| Formula | Symmetry | System | Theory | Remark | Result | lab value |
|---|---|---|---|---|---|---|
| WTiSn2Se8 | C2/m | -1% equibiaxial strain in (001) | r2SCAN | - | atomic volume 25 Å^3/atom | - |
| zinc selenide | R3m | - | PBEsol | - | elastic stiffness coefficient c13 38.01 GPa; elastic stiffness coefficient c33 122.0 GPa; elastic stiffness coefficient c44 24.02 GPa; VRH Poisson's ratio 0.309; longitudinal sound velocity vl (polycrystalline) 4.379 km s⁻¹; polycrystalline transverse sound velocity 2.303 km s⁻¹ | ZnSe (F-43m): Poisson's ratio 0.28 (polycrystal, CVD), longitudinal speed of sound 4.58 km/s, transverse speed of sound 2.46 km/s |
| MnNiZn2 | I4/mmm | 3 GPa | vdW-DF | - | atomic volume 13 Å^3/atom | - |
| HI3 | P21/m | at 6 GPa | HSE06+D3 | - | maximum distance from I to its first-shell neighbors 2.711 Å; (V − V0)/V0 -35.84 % | - |
| W8Re | I4/mmm | - | PET-OMat-S (machine-learned potential) | without LO-TO splitting | highest phonon wavenumber at q = 0 (without LO–TO splitting) 200 1/cm | - |
| MnPtCoGe | F-43m | - | HSE06 | doubtful: the cell is unstable against strain in DFT | longitudinal sound velocity vl (polycrystalline) 4.582 km s⁻¹; polycrystalline transverse sound velocity 2.341 km s⁻¹; Debye temperature derived from elastic moduli 324.2 K | - |
| Kr | Fm-3m | at 2 GPa | BEEF-vdW | - | photon energy at which the absorption coefficient reaches 10 μm⁻¹ 8.256 eV; reflectivity R(λ = 589 nm) 4.218 %; refractive index at 589 nm 1.517; 589 nm extinction coefficient 0.000; refractive index at 193 nm 1.666; 193 nm extinction coefficient 0.000 | Kr (solid, Fm-3m) at ambient pressure: refractive index 1.346 (at 546.1 nm, solid at the triple point) |
| Ta5WCo6 | Immm | constrained to the Ta5WMo6 lattice | r2SCAN+rVV10 | - | electronic DOS in a window of about ±0.4 eV centered on the Fermi energy 0.503 states/eV per atom; spin polarisation near the Fermi level 43.42 %; largest local magnetic moment (spin contribution) 1.841 Bohr magnetons | - |
| AlGa2N3 | Cmc21 | - | HSEsol | - | calculated minimum vertical band gap 3.998 eV | AlGa2N3 (alloy, P63mc): band gap 4.09 eV (film, photoluminescence peak) |
| C5H10CdN4O4S2 | P212121 | 2 GPa | PBEsol+D3(BJ) | - | electron band mass 2.95 m0 | - |
| ReWS3Se | P3m1 | - | r2SCAN+D3(BJ) | - | calculated energy band gap 0.0 eV | - |
| Ge6SnSe8 | R-3 | - | r2SCAN+rVV10 | - | heat of formation -0.2 eV per atom | - |
| lanthanum lutetium oxide | R-3c | - | SevenNet-l3i5+D3(BJ) (machine-learned potential) | - | heat of formation -3.6 eV per atom | - |
| Ca2Pt2Hg | Immm | - | PET-OMat-S (machine-learned potential) | - | Voigt–Reuss–Hill shear modulus 25.29 GPa; E_Hill 68.19 GPa; VRH Poisson's ratio 0.348; longitudinal sound velocity vl (polycrystalline) 3.339 km s⁻¹; polycrystalline transverse sound velocity 1.613 km s⁻¹; Debye temperature derived from elastic moduli 190.0 K | - |
| Fe2Mo | P63/mmc | +1.5% biaxial strain in the (11-20) plane | WC | doubtful | magnetic moment 0.4 μB/atom | - |
| columbite cadmium metaniobate | - | - | r2SCAN | - | heat of formation -2.7 eV per atom | - |
| cubic lanthanum titanium trioxide | Pm-3m | 16 GPa | r2SCAN | - | electronic DOS in a window of about ±0.2 eV centered on the Fermi energy 0.370 states/eV per atom | - |
| Mn3Ni | Pm-3n | - | MEAM (force field) | - | longitudinal sound velocity vl (polycrystalline) 5.520 km s⁻¹; polycrystalline transverse sound velocity 2.908 km s⁻¹; Debye temperature derived from elastic moduli 419.5 K | - |
| CsKMoOF5 | Imm2 | - | BEEF-vdW | - | magnetic moment 0.1 μB/atom | - |
| PtRh3Al4 | Im-3m | - | HISS | doubtful: the cell is unstable against strain in DFT | elastic stiffness coefficient c11 154.2 GPa; elastic stiffness coefficient c12 255.9 GPa; elastic stiffness coefficient c44 118.4 GPa | - |
| Fe7InN2 | Fm-3m | - | HSE06 | - | electronic DOS in a window of about ±0.2 eV centered on the Fermi energy 0.261 states/eV per atom; spin polarisation near the Fermi level -35.55 %; largest local magnetic moment (spin contribution) 3.139 Bohr magnetons | - |
| Fe2AsI | R3m | at 3 GPa | rev-vdW-DF2 | - | atomic volume 19 Å^3/atom | - |
| BeCaO2 | I-42d | +1.5% equibiaxial strain in (001) | HSE06 | - | a 5.088 Å; c-axis length 6.331 Å; ρ 3.286 g cm⁻³; mean NN distance 1.842 Å; shortest Be nearest-neighbour distance 1.678 Å; maximum distance from Be to its first-shell neighbors 1.678 Å | - |
| Hf2ZrTiSi4 | Pm | -4.5% axial strain along [100] at fixed cross-section | PBEsol | - | electronic DOS in a window of about ±0.2 eV centered on the Fermi energy 0.233 states/eV per atom; energy relative to the unstrained structure 36.92 meV atom⁻¹; uniaxial stress σ (positive in tension) -16.66 GPa | - |
| TiZrVS6 | P3m1 | - | r2SCAN+rVV10 | - | magnetic moment 0.1 μB/atom | - |
| americium oxybromide | - | sheet | PBEsol | - | heat of formation -2.6 eV per atom | - |
| RbMgAuTe2 | Cmme | - | PET-MAD-S 1.6 (machine-learned potential) | - | heat of formation -0.9 eV per atom | - |
| CuIrNiAl | Pmmm | - | PET-OMat-S (machine-learned potential) | - | Voigt–Reuss–Hill shear modulus 69.68 GPa; E_Hill 186.7 GPa; VRH Poisson's ratio 0.340; longitudinal sound velocity vl (polycrystalline) 5.059 km s⁻¹; polycrystalline transverse sound velocity 2.492 km s⁻¹; Debye temperature derived from elastic moduli 357.7 K | - |
| C18H12CuS12 | P-1 | under biaxial strain of +1.5% in the (010) plane, other dimensions fixed | HSE06+D3(BJ) | - | electronic DOS in a window of about ±0.4 eV centered on the Fermi energy 0.116 states/eV per atom; energy relative to the unstrained structure 1.109 meV atom⁻¹; mean in-plane stress σ∥ (positive = tensile) 0.883 GPa | - |
| Y3RuPb3Ge2 | P-62m | - | HSE06 | - | electronic DOS in a window of about ±0.2 eV centered on the Fermi energy 0.394 states/eV per atom | - |
| 4H-ZnS | P63mc | - | optB88-vdW | - | atomic volume 20 Å^3/atom | volume 19.81 Å³/atom (4-layer polytype, diffraction) |
| ScZr4TiGe4 | P4/m | on the lattice of ScZr4TiSi4 | PBEsol | - | electronic DOS in a window of about ±0.2 eV centered on the Fermi energy 0.947 states/eV per atom; Voigt–Reuss–Hill shear modulus 90.77 GPa; E_Hill 227.1 GPa; elastic stiffness coefficient c11 262.2 GPa; elastic stiffness coefficient c12 93.16 GPa; elastic stiffness coefficient c13 107.8 GPa | - |